crystal; symmetry; case; method; remark; result; experiment
GaIn2P3 (100) surface; Imm2, orthorhombic; film 4.0 angstroms in thickness; PBEsol; -; computed minimum vertical band gap 1.837 eV; -
MnTe2; Pa-3; Bi substituting for Te, 12.5% Bi; HSEsol; -; "net spin magnetic moment per cell 15.13 μ_B; highest spin moment of any atom 4.238 μ_B"; -
ordered W0.75Mo0.25S2; Imm2, orthorhombic; -; HSE03; -; computed electronic band gap 1.2 eV; W0.75Mo0.25S2 (alloy, P63/mmc): band gap = 2.27 eV (1 layer, 300 K, scanning tunnelling spectroscopy)
β-Sn3N4; P63/m; -; PBEsol; doubtful; lowest zone-centre optic mode frequency (negative when imaginary) 31.78 cm⁻¹; -
Ga4O8Sn; C2/m, monoclinic; Pb on the Ga site (PbGa) (4-fold site), substituted fraction x = 1/8; optB88-vdW; -; substitution energy 3.8 eV; -
SnSiO4; C2; (100) surface, 9.9 Å film; PBE; -; work function 6.9 eV; -
L12 lanthanum tristannide; Pm-3m, cubic; Sr on the La site (SrLa), substituted fraction x = 1/8; PBEsol; -; density of electronic states g(E) within roughly 0.4 eV on either side of the Fermi level 0.550 states/eV per atom; -
InAlSb2; P3m1; -; PET-MAD-S 1.6 (machine-learned potential); -; average volume per atom 32 A^3/atom; -